| formula | space group | case | measured | method | remark | result |
|---|---|---|---|---|---|---|
| Ge3Si4 | P1, No. 1 | - | - | HSE06@PBE | - | calculated widest gap near the Fermi level 1.060 eV; calculated gap between filled and empty levels 1.060 eV |
| AlTe | - | sheet | - | PBE0@PBE | - | ionization potential 5.53 eV |
| CrLa2O6 | I-42m, No. 121 | - | CrLa2O6 (C2/c): band gap = 2.39 eV (powder, diffuse reflectance absorption edge) | GGA-PBEsol | - | calculated band gap 2.34 eV |
| Si2CGe | R3m, No. 160 | neutral antisite carbon on the germanium sublattice (C_Ge) (site 1 of 2), 32-atom supercell, elemental reference states | - | GGA-PBE | - | defect formation energy -1.38 eV |
| Ta2Ti2Si3Ge | Pm, No. 6 | indium dopant on a germanium site (In_Ge), 1/4 substitution | - | rev-vdW-DF2 | doubtful: it includes the strain energy of another functional's geometry | substitution energy 0.90 eV |
| SnHfO4 | Cmmm, No. 65 | neutral oxygen vacancy (V_O) (next to 2 Hf and 1 Sn), 24-atom supercell, elemental reference states | - | GGA-PBE | - | defect formation energy 4.53 eV |
| CoIrGe2 | P21, No. 4 | (001) surface plane, d_slab = 9.6 Å | - | GGA-PBEsol | - | mean distance to the nearest neighbour 2.400 Å; distance between the film's outermost nuclei 7.971 Å; shortest distance between two atoms 2.326 Å |
| ZnSe | - | neutral zinc vacancy (V_Zn), simulation box of 32 atoms | - | GGA-PBE | - | mean outward shift of the defect site's first shell of neighbours -0.101 Å; largest shift of a host atom 0.101 Å |
| SrSi2 | P4332 | (001) surface, 9.7 Å film | - | r²SCAN | - | mean distance to the nearest neighbour 2.639 Å; distance between the film's outermost nuclei 8.546 Å; shortest distance between two atoms 2.347 Å |
| Ti2FeS4 | C2/m, No. 12 | - | - | SevenNet-0 (machine-learned potential) | - | volume 15.7 Å³ per atom |
| InYO3 | C2/m, No. 12 | - | - | GGA-PBE | - | mean distance from Y to its 6 nearest neighbours 2.314 Å |
| Al4CuRu | P4/mmm, No. 123 | - | - | GGA-PBEsol | - | volume 16.4 Å³ per atom |
| ZrN | P63/mmc, No. 194 | (10-10) surface plane, d_slab = 13.8 Å | ZrN (Fm-3m): work function = 3.9 eV | GGA-PBE | - | work function 3.40 eV |
| NiPtCoFe | Pmmm, No. 47 | silver dopant on a cobalt site (Ag_Co), 1/8 substitution | - | GGA-PBEsol | - | density of states within about 0.4 eV of the Fermi level 0.807 states/eV per atom; spin polarisation near the Fermi level -42.15 %; net spin moment of the cell 43.36 μB; largest spin moment on one atom 2.902 μB |
| Al2ScLaO6 | Imm2, No. 44 | tin dopant on an aluminum site (Sn_Al), 1/8 substitution | - | GGA-PBEsol | doubtful: the cell isn't fully relaxed | net spin moment of the cell 0.293 μB; largest spin moment on one atom 0.131 μB |
| zinc-blende SiGe | - | (110) surface plane, hydrogen-terminated film, 9.9 Å thick | - | r²SCAN | - | electron affinity 3.32 eV |